Computed values

Formula & Space group & Case & measured & Method & Remark & Result \\
\hline
W8V & I4/mmm, tetragonal & - & - & BEEF-vdW & - & DOS within ~0.2 eV of E_F 0.408 states/eV per atom \\
TeO2 & C2/c & +3% shear strain between [100] and [010] & - & rev-vdW-DF2 & - & effective mass of electrons 0.45 m_e \\
C50H56F4N4S2 & P-1, triclinic & - & - & PBEsol+D3(BJ) & - & calculated band gap 0.4 eV \\
PdBaSb2 & Cmcm, orthorhombic & - & - & r2SCAN+SOC & doubtful & DOS within ~0.2 eV of E_F 0.305 states/eV per atom \\
Al3PtCo2 & Cmmm, orthorhombic & - & - & PBEsol & - & atomic volume 12 Å³/atom \\
Al4ScYN6 & Pm, monoclinic & - & - & PBEsol & - & harmonic average of the effective mass of holes over crystal directions 0.424 m_e \\
TiSi3C4 & Amm2, orthorhombic & - & - & revTPSS & doubtful & harmonic average of the effective mass of holes over crystal directions 1.319 m_e \\
Ni3PtSe6 & R3, rhombohedral & - & - & r²SCAN & - & atomic volume 18 Å³/atom \\
Mn2Na2CsF7 & I4/mmm, tetragonal & - & - & PBE+U & - & atomic volume 16 Å³/atom \\
Ni3CoGeSi3 & R3, rhombohedral & -1.5% biaxial strain parallel to (0001) & - & HSE06 & - & calculated band gap 0.0 eV \\
Ni4Pd3Fe & I4/mmm, tetragonal & - & - & v2-sregTM & - & DOS within ~0.2 eV of E_F 0.813 states/eV per atom; spin polarization near E_F -60.43 %; largest on-site spin moment 3.057 μ_B \\
WCrZr10 & P-1, triclinic & +1.6% biaxial strain parallel to (001) & - & PBEsol & - & atomic volume 21 Å³/atom \\
Cd3SbBr3 & Pm-3m, cubic & -1.2% biaxial strain parallel to (111) & - & PBEsol & - & atomic volume 27 Å³/atom \\
rhombohedral erbium oxyfluoride & - & - & - & PBEsol & - & magnetization M 1.0 Bohr magnetons per atom \\
Y2SrBaO5 & P1, triclinic & - & - & HSE06 & - & a-axis lattice constant 12.21 Å; b-axis lattice constant 4.241 Å; cell length c 7.026 Å; crystallographic density D_x 5.349 g/cm3; avg. NN distance r_NN 2.309 Å \\
double perovskite TaLa2NaO6 & - & +2.4% biaxial strain parallel to (100) & - & r²SCAN & - & a-axis lattice constant 5.646 Å; b-axis lattice constant 6.114 Å; cell length c 10.12 Å; crystallographic density D_x 6.710 g/cm3; avg. NN distance r_NN 2.115 Å; minimum first-shell coordination distance d_min of La 2.380 Å \\
C6F4S4 & P21/c & - & - & PET-MAD-S 1.6+D3(BJ) (machine-learned potential) & without LO-TO splitting & maximum zone-center phonon frequency (no LO-TO splitting) 1713 cm-1 \\
Mn5Co6Si & Immm & +4.5% biaxial strain in the (001) plane & - & MACE-MPA-0 (machine-learned potential) & - & atomic volume 12 Å³/atom \\
SnIn3Au2Pd2 & Pmm2, orthorhombic & - & - & PET-OMat-S (machine-learned potential) & - & incompressibility 81 GPa \\
MgZnGeSiAs4 & I-4 & -1.2% uniaxial strain along [110] & - & MACE-MPA-0 (machine-learned potential) & - & atomic volume 24 Å³/atom \\
NaCaP & F-43m & - & - & r²SCAN & - & median optical excitation energy 4.556 eV \\
MoW4Nb2Ta & R-3m, rhombohedral & - & - & HSE06 & - & atomic volume 16 Å³/atom \\
TiIn2KCl6 & R3, rhombohedral & - & - & PET-OMat-S (machine-learned potential) & without LO-TO splitting & maximum zone-center phonon frequency (no LO-TO splitting) 264 cm-1 \\
RuFeO3 & R3c & - & - & r²SCAN & doubtful: it includes the strain energy of another functional's geometry & E_f -1.2 eV per atom \\
CaSrS2O8 & R-3, rhombohedral & +1.6% [0001] uniaxial strain, lateral dimensions fixed & - & HSE06 & - & calculated band gap 8.0 eV \\
AuBa2Se2Br & R-3m, rhombohedral & - & - & DD-RSH-CAM & - & calculated minimum direct energy gap 4.179 eV \\
NiPt6Co4Fe & Pmm2, orthorhombic & - & - & HSE06 & doubtful: the cell isn't fully relaxed & E_f -0.5 eV per atom \\
C18H10Br2N2O4 & P21/c, monoclinic & external pressure of 1 GPa & C18H10Br2N2O4 (P21/c) at ambient pressure: volume 11.87 Å³/atom (293 K, diffraction) & SCAN+rVV10 & - & atomic volume 10 Å³/atom \\
V4NiCoSe8 & P-1, triclinic & external pressure of 5 GPa & - & PBEsol & - & DOS within ~0.4 eV of E_F 0.698 states/eV per atom \\
Co3GeO4 & I-42m, tetragonal & - & - & HSEsol & - & magnetization M 0.9 Bohr magnetons per atom \\
alpha-diplatinum silicide & - & - & volume 15.49 Å³/atom (diffraction) & rMS-RPBEl & - & atomic volume 15 Å³/atom \\
AsAl3N2P2 & P3m1, trigonal & in the InAl3N2P2 lattice & - & HSE06 & - & calculated band gap 0.4 eV \\